At the PET-OMAD-S (machine-learned potential) level, tetragonal AgGa₂Ge (P4/mmm) shows an enthalpy of formation of 0.10 eV/atom.

At the HISS level, tetragonal Fr₂MnI₄Cl₂ (I4/mmm) (remark: doubtful: the cell and its end members may not have kept one structure) shows a Fr₂MnCl₆–Fr₂MnI₆ mixing energy (Fm3̄m endmembers as reference) of 7.412 meV atom⁻¹.

According to r2SCAN+D3(BJ)-ATM, Mo5Nb3 (P4/mmm) (on the lattice of Ta5Nb3) has a mean density of states in a window of roughly ±0.2 eV centred on EF of 0.527 states/eV per atom.

At the HSE06 level, CdHg4Te5 (R3m) shows an enthalpy of formation of -0.35 eV/atom.

At the r2SCAN+rVV10 level, cubic TiIr (Pm3̄m) shows an average volume per atom of 14.8 Å³ per atom. As measured, TiIr (P4/mmm) has a volume of 14.74 Å³/atom (diffraction).

According to r2SCAN, high-temperature hexagonal barium aluminate (-1.5% strain applied along the [11̄00] axis) (remark: without LO-TO splitting) has an ω_max(Γ) of 968 1/cm.

According to r2SCAN, Mn2AlB2 MAB phase (Cmmm) (+2% biaxial strain in the (001) plane) (remark: without LO-TO splitting) has an ω_max(Γ) of 869 1/cm.

According to PET-OMAD-S (machine-learned potential), cubic Ba₂TiTaO₆ (Fm3̄m) has a Hill-averaged shear modulus GH of 104.4 GPa, a Young's modulus (Voigt–Reuss–Hill average) of 259.7 GPa, an elastic stiffness coefficient c11 of 316.4 GPa, an elastic stiffness coefficient c12 of 95.00 GPa, an elastic stiffness coefficient c44 of 100.4 GPa and a Poisson's ratio (Hill) of 0.244.

At the rev-vdW-DF2 level, monoclinic BaSrAu₂Sn (C2) shows a mean density of states in a window of roughly ±0.4 eV centred on EF of 0.401 states/eV per atom.

According to r2SCAN+D3(BJ), trigonal TiMo₃S₄Te₄ (P3m1) (-1% strain applied along the [112̄0] axis) has a lattice parameter a of 3.383 Å, a cell parameter along the c axis of 26.41 Å, a density ρ of 6.224 g/cc, a mean nearest-neighbor separation of 2.540 Å, a shortest bond length from S to its first coordination sphere of 2.366 Å and a first-shell S bond distance (max.) of 2.463 Å.

At the r2SCAN level, hexagonal Fr₆O₂IBr (P6̄m2) shows a density ρ of 6.198 g/cc, a mean nearest-neighbor separation of 3.129 Å, a lattice parameter a of 8.196 Å, a cell parameter along the c axis of 7.263 Å, a mean interatomic distance between iodine and its 12 nearest neighbouring atoms of 4.252 Å and a mean interatomic distance between bromine and its 12 nearest neighbouring atoms of 4.250 Å.

According to revM06, alpha-cristobalite GeO2 (P41212) (-0.5% biaxial strain in the (100) plane) has a calculated energy gap of 7.64 eV. Experimentally, unstrained GeO2 (rutile, P42/mnm) has a band gap of 4.68 eV (10 K, optical absorption).

At the LDA level, wolframite-type scandium tantalate (-3% uniaxial deformation along [010], cell otherwise fixed) shows a calculated Eg^dir of 4.170 eV.

At the HISS level, tetragonal MgHgZn₂Se₄ (P4̄m2) shows a calculated Eg^dir of 2.105 eV, a directional harmonic mean hole mass ⟨1/mh*⟩⁻¹ of 0.359 m_0, a Hill-averaged shear modulus GH of 23.42 GPa, a Young's modulus (Voigt–Reuss–Hill average) of 62.17 GPa, an elastic stiffness coefficient c11 of 97.82 GPa and an elastic stiffness coefficient c12 of 31.04 GPa.

According to r2SCAN, tetragonal Cu₄ZrS₄ (I4̄2m) ((110)-plane biaxial strain: -0.8%) has an average volume per atom of 18.2 Å³ per atom.

At the LDA level, orthorhombic Cs₂AsNO₆ (Pmm2) (remark: doubtful: it includes the strain energy of another functional's geometry) shows an enthalpy of formation of -1.42 eV/atom.

At the r2SCAN+rVV10 level, tetragonal K₂HgSnSe₄ (I4̄2m) ((001)-plane biaxial strain: -1.5%) shows a calculated Eg^dir of 1.939 eV.

At the r2SCAN level, Al2In2P3Sb (Pmm2) shows an enthalpy of formation of -0.43 eV/atom.

According to rev-vdW-DF2, rhombohedral Zr₃O (R3̄c) has an average volume per atom of 17.8 Å³ per atom. When it is measured, the volume is 17.83 Å³/atom (diffraction).

At the r2SCAN level, tetragonal Cs₂SrF₄ (I4/mmm) shows a lattice parameter a of 4.734 Å, a cell parameter along the c axis of 14.94 Å, a density ρ of 4.258 g/cc, a mean nearest-neighbor separation of 2.517 Å, a shortest bond length from Cs to its first coordination sphere of 2.860 Å and a first-shell Cs bond distance (max.) of 2.860 Å.

According to PBEsol, tetragonal TiNbWAl (P4mm) (at 2.5 gigapascals) has a mean density of states in a window of roughly ±0.2 eV centred on EF of 0.553 states/eV per atom and a Fermi velocity averaged over the Fermi surface of 2.840 10⁵ m/s.

At the r2SCAN level, trigonal GeSi₃ (P3m1) ((0001)-plane biaxial strain: +1.2%) shows a strain energy per atom of 4.104 meV atom⁻¹ and a ⟨σ∥⟩ (tension positive) of 2.662 GPa.

At the DD-r2SCANH level, orthorhombic Fr₂CuAgO₄ (Amm2) (+3% strain applied along the [100] axis) shows a calculated Eg^dir of 3.975 eV.

At the PBEsol level, rhombohedral Ga₃AlP₂Sb₂ (R3m) shows an average volume per atom of 24.3 Å³ per atom.